When Pb2ZrTiO6 (space group R3m) is calculated with PBE0, the calculated electronic band gap is 4.96 eV.
When Ga3AlIn2N6 (space group P31m) ([1-100] axis strained uniaxially by -3%) is calculated with DFT-PBEsol, the volume per atom is 12.3 Å3/atom.
When layered LiNiO2 is calculated with HSE03, the largest local magnetic moment (spin contribution) is 1.133 Bohr magnetons.
When RbLaIrO4 (space group I4mm) (under biaxial strain of +2% in the (100) plane) is calculated with DFT (LDA), the N(E) within ~0.2 eV of EF is 0.383 states/eV per atom.
When rock-salt ScAs (space group Fm-3m) (under biaxial strain of +2% in the (001) plane) is calculated with DFT (LDA), the volume per atom is 19.9 Å3/atom. When unstrained ScAs (Fm-3m) is measured, the volume is 20.39 Å³/atom (diffraction).
When WSSe (space group Cm) (under biaxial strain of -0.8% in the (100) plane) is calculated with PBE+D3(BJ), the volume per atom is 18.4 Å3/atom.
When H4NF (space group P63mc) (+1% biaxial strain in the (0001) plane) is calculated with PET-OMat-S (machine-learned potential), the volume per atom is 10.3 Å3/atom. Experimentally, unstrained H4NF (P63mc) has a volume of 10.17 Å³/atom (diffraction).
When a nanosheet of BiInS3 is calculated with SCAN (remark: doubtful), the conduction band minimum below the vacuum level is 4.71 eV.
We ran DFT-PBE on WMoN2 (space group P3m1) (-3% biaxial strain in the (10-10) plane) (remark: doubtful: the k-mesh, or the interpolation on it, may be too coarse) and found that its average band velocity magnitude at EF is 3.320 10⁵ m/s.
When Lu3Sb5O12 (space group I-43m) is calculated with DFT-PBEsol (remark: doubtful), the formation energy from the elements is -2.24 eV atom⁻¹.
When La2GaAlO6 (space group P4/mmm) is calculated with DFT-PBE (remark: doubtful), the harmonic average of the effective mass of holes over crystal directions is 1.030 m₀.
We ran DFT-PBEsol on Fe2CoPtNi8 (space group Amm2) and found that its formation energy from the elements is -0.06 eV atom⁻¹.